Compound	Space group	measured	Theory	Remark	Atomic volume [Å3/atom]
Cu2NiGeO5	C2/m	-	DFT-PBEsol	doubtful	11.6
Mn3Ge	R-3m	-	r2SCAN+rVV10	-	13.3
Sc3URe8	P3m1	-	DFT-PBEsol	-	17.1
LiYCu$_2$P$_2$	P$\bar{3}$m1	-	r2SCAN+rVV10	-	14.8
Y$_3$ScBiTe$_3$	Amm2	-	DFT-PBEsol	-	27.7
In$_4$AlAs$_2$Sb$_3$	Imm2	-	DFT-r2SCAN	-	31.2
Ir8Ni	Immm	-	MACE-MPA-0 (machine-learned potential)	-	14.1
Cr$_2$Co$_5$Ir	I4/mmm	-	MACE-MPA-0 (machine-learned potential)	-	11.6
Sc$_6$Co$_3$AsP$_2$	C2	-	vdW-DF3-opt2	-	16.5
Bi$_2$Te$_2$S	C2/m	Bi2Te2S (R-3m): volume 32.48 Å³/atom (diffraction)	vdW-DF3-opt2	-	31.4
CrWMn$_2$Rh$_{12}$	I4/mmm	-	DFT-PBEsol	-	13.4
beta-zirconium monosilicide	-	volume 17.49 Å³/atom (diffraction)	DFT-r2SCAN	-	17.6